Calculated properties

PdIn (Pm-3m) was studied in LDA, where its volume equals 16.6 Å³ per atom.

monoclinic tetrachlorotitanium (TiCl4) (P2_1/c, no. 14) was studied in revPBE (remark: it relaxed far from the starting structure), where its unit-cell parameter a equals 12.644 Å, its b equals 8.103 Å, its c-axis lattice parameter equals 12.761 Å and its crystallographic angle β equals 103.53 degrees.

Heusler Co2FeGe (Fm-3m, no. 225) was studied in revTPSS, where its volume equals 11.3 Å³ per atom.

Within PBEsol, monoclinic Ba3Ta2Se9 (P2_1/c, no. 14) is found to have a formation energy from the elements of -1.29 eV/atom.

Mo (Im-3m) was studied in rev-vdW-DF2, where its magnetic moment equals 0.00 μB per atom.

Within vdW-DF3-opt2, EuCdGeS4 (Ama2) is found to have a unit-cell parameter a of 10.089 Å, a b of 9.993 Å and a c-axis lattice parameter of 6.457 Å.

Within SCAN, perovskite sodium magnesium trifluoride (Pnma, no. 62) is found to have a volume of 10.9 Å³ per atom. Experiment gives NaMgF3 (Pnma) a volume of 11.29 Å³/atom (diffraction).

Within r2SCAN+D4, tetragonal Ba9SrTi10O30 (P4, no. 75) is found to have a calculated energy gap of 2.24 eV.

tetragonal ScCu2 (I4/mmm, no. 139) was studied in revTPSS, where its unit-cell parameter a equals 3.243 Å and its c-axis lattice parameter equals 8.313 Å.

ZnMoO4 (P-1) was studied in revPBE, where its formation energy from the elements equals -1.74 eV/atom. In the lab, it shows a formation enthalpy of -1139.7 kJ/mol.

olivine-type cadmium orthogermanate (Pnma, no. 62) was studied in optB86b-vdW, where its unit-cell parameter a equals 11.208 Å, its b equals 6.615 Å and its c-axis lattice parameter equals 5.246 Å. In the lab, Cd2GeO4 (Pnma) shows a = 11.12, b = 6.57, c = 5.19 Å (diffraction, on the paper's own axes).

fluorite TbO2 (Fm-3m) (4f electrons in the valence) was studied in LDA, where its unit-cell parameter a equals 5.198 Å. In experiments on it, a = 5.213 Å (diffraction).

Within PBE+D3, inverse spinel magnesium ferrite (Imma, no. 74) (remark: D3 may have made this false) is found to have a unit-cell parameter a of 5.871 Å, a b of 5.962 Å and a c-axis lattice parameter of 8.283 Å.

Within HSE06, Cr (Im-3m) is found to have a unit-cell parameter a of 3.059 Å. When Cr (Im-3m) is measured, a = 2.885 Å (bcc).

B3 beryllium telluride (on the r2SCAN structure) was studied in r2SCAN with independent particles and r2SCAN's gap, at long wavelengths, where its refr. index equals 2.67 and its optical birefringence equals 0.000. When BeTe (F-43m) is measured, the refractive index is 2.65 (at 589 nm).

zinc monoxide (ZnO) (on the r2SCAN structure) was studied in an optimally tuned hybrid with spin-orbit coupling, where its calculated Eg (direct) equals 3.22 eV. Experiment gives it a band gap of 3.2 eV (bulk).

Li4GeS4 (Pnma) (on the r2SCAN structure) was studied in LC-ωPBE, where its calculated energy gap equals 8.60 eV. As measured, Li4GeS4 (Pnma) has a band gap of 4.13 eV (orthorhombic).

Within r2SCAN+D4, rock-salt calcium monoselenide (Fm-3m, no. 225) is found to have a unit-cell parameter a of 5.917 Å. Experimentally, it has a = 5.92 Å (cF8).

cubic Cr23C6 (Fm-3m, no. 225) was studied in PBE, where its formation energy from the elements equals -0.08 eV/atom. As measured, it has a formation enthalpy of -289.9 kJ/mol (298 K, adiabatic oxygen combustion calorimetry).

L12 FePt3 was studied in r2SCAN+rVV10, corrected for spin-orbit coupling, where its formation energy from the elements equals -0.28 eV/atom. Measurements on it find a formation enthalpy of -82.78 kJ/mol (high-temperature direct synthesis calorimetry).

Within r2SCAN+D4, zinc-blende ZnS (F-43m, no. 216) is found to have a shear modulus of a randomly oriented polycrystal of 35.8 GPa, a polycrystalline Young's modulus E of 93.6 GPa, an effective isotropic Poisson ratio of 0.307, a C11 of 109 GPa, a C12 of 66.5 GPa and a C13 of 66.5 GPa. In the lab, ZnS (F-43m) shows a shear modulus of 33 GPa (cubic, polycrystal, 293 K, isotropic average from single-crystal data), a Young's modulus of 75 GPa (zincblende), a Poisson's ratio of 0.29 (sphalerite, CVD material), a C11 of 108 GPa (cubic, single crystal, 298 K) and a C12 of 65.34 GPa (β, single crystal).

Within vdW-DF3-opt2, cubic cobalt triphosphide (CoP3) (Im-3, no. 204) is found to have a unit-cell parameter a of 7.701 Å. When CoP3 (Im-3) is measured, a = 7.711 Å (diffraction).

KClO4 (Pnma) was studied in revPBE+D3 (remark: of the electrons alone, at long wavelengths), where its refr. index equals 1.48 and its optical birefringence equals 0.00534. Experiment gives it a refractive index of 1.4717.

orthorhombic molybdenum boron carbide (Mo2BC) (Cmcm, no. 63) was studied in HSE06+D3, where its Debye temperature equals 782 K. In experiments on it, the Debye temperature is 529 K (orthorhombic, calorimetric, counted per Mo atom only).